Calculated properties

When Au1 Cu1 In2 Te4 [I-42m, #121] (at the lattice parameters of AgCuIn2Te4) is calculated with HSE06 hybrid DFT, the computed Eg (direct) is 0.396 eV.

We ran HSE06 hybrid DFT on B2 K1 Nb1 O6 [R-3, #148] and found that its computed Eg (direct) is 4.337 eV.

We ran TM on ordered InSbS1.5Se1.5 [R3m, #160] (at the lattice parameters of Bi2Sb2S3Se3) and found that its computed Eg (direct) is 1.192 eV.

We ran CAM-B3LYP on stannite-type silver zinc tin sulfide (+1.5% biaxial strain in (001), no Poisson relaxation) and found that its computed Eg (direct) is 4.017 eV, its ΔE vs. the undeformed cell is 4.005 meV/atom and its mean in-plane stress (negative in compression) is 1.754 GPa.

We ran HSE06 hybrid DFT on Cs2 O3 Sn2 [R-3m, #166] and found that its computed Eg (direct) is 1.712 eV and its directionally averaged hole effective mass (harmonic mean) is 0.272 m₀.

We ran EV93 on Ba1 In2 O4 [I41/amd, #141] and found that its computed Eg (direct) is 2.424 eV. Measurements on Ba1 In2 O4 (monoclinic, P21/c) find a band gap of 2.8 eV (powder, diffuse reflectance).

When Bi1 Ga1 O3 [Cm, #8] (+1% biaxial strain parallel to (001)) is calculated with HSE06 hybrid DFT, the computed Eg (direct) is 4.326 eV, the ΔE vs. the undeformed cell is 1.359 meV/atom and the mean in-plane stress (negative in compression) is 1.877 GPa.

When As1 Bi1 Ca1 Mg1 Sr1 [Cmc21, #36] (at the lattice parameters of SrCaMgAsSb) is calculated with DD-RSH-CAM, the computed Eg (direct) is 1.348 eV.

When S1 Se1 Sn3 Te3 Zn2 [Cm, #8] is calculated with DFT (PBEsol) (remark: doubtful: the gap is so narrow that the bands may be crossed or inverted), the computed Eg (direct) is 0.497 eV.

When ordered In0.625Al0.375P [R3m, #160] is calculated with AM05, the computed Eg (direct) is 1.078 eV.

When Al2STe2 [Imm2] is calculated with r2SCAN meta-GGA, the computed Eg (direct) is 2.933 eV.

When Ag1 As1 Li2 S4 [I-42m, #121] is calculated with HSE06 hybrid DFT, the computed Eg (direct) is 2.996 eV.

We ran DD-RSH-CAM on ordered Zn0.75Cd0.25S [P-43m, #215] and found that its computed Eg (direct) is 3.568 eV. When Zn0.75Cd0.25S (alloy, P63mc) is measured, the band gap is 3.2 eV (film, optical absorption).

We ran HSE12s on As1 B5 N4 [I-4, #82] and found that its computed Eg (direct) is 4.666 eV.

When Hf2 Se6 Ti1 [R-3, #148] is calculated with HSE06+D3(BJ), the computed Eg (direct) is 1.270 eV.

We ran WC on ordered AlP0.75As0.25 [Amm2, #38] (-4.5% biaxial strain parallel to (010)) and found that its computed Eg (direct) is 0.460 eV.